DFT results

Q: What does DFT (LDA) give for 1T-hafnium diselenide [P-3m1, no. 164]?
A: The volume is 23.2 Å³ per atom.

Q: What does DFT (LDA) give for diamond cubic silicon?
A: The volume is 19.9 Å³ per atom.
In the lab, it shows a volume of 20.02 Å³/atom (298 K, diffraction).

Task: estimate the PW91 result for Y2BiSbO7 [Imma].
Answer: volume 14.4 Å³ per atom

Q: What does PET-OMat-S (machine-learned potential) give for GeSi4C [P3m1, no. 156]?
A: The volume is 17.3 Å³ per atom.

Task: estimate the EAM (force field) result for W2Mo5 [C2/m].
Answer: volume 15.8 Å³ per atom

Q: What does PET-MAD-S 1.6 (machine-learned potential) give for Sc2AlN3 [P-3m1, no. 164]?
A: The volume is 10.3 Å³ per atom.

Q: What does DFT (PBE) give for NbMoCr2N2 [P4mm, no. 99]?
A: The volume is 11.0 Å³ per atom.

Q: What does PET-OMat-S (machine-learned potential) give for tetragonal zirconium oxysulfide [P4/nmm, no. 129]?
A: The volume is 13.9 Å³ per atom.
When ZrOS (P213) is measured, the volume is 15.40 Å³/atom (diffraction).

Task: estimate the MACE-MPA-0 (machine-learned potential) result for AlGa3O6 [Cm, no. 8].
Answer: volume 10.5 Å³ per atom

Q: What does RPBE give for MgAlInS4 [Imma]?
A: The volume is 21.9 Å³ per atom.

Q: What does DFT (PBEsol) give for Cs4SnTeS3 [R3m]?
A: The volume is 40.1 Å³ per atom.

Task: estimate the DFT (PBE) result for Na3As-type rubidium arsenide [P63/mmc, no. 194].
Answer: volume 44.9 Å³ per atom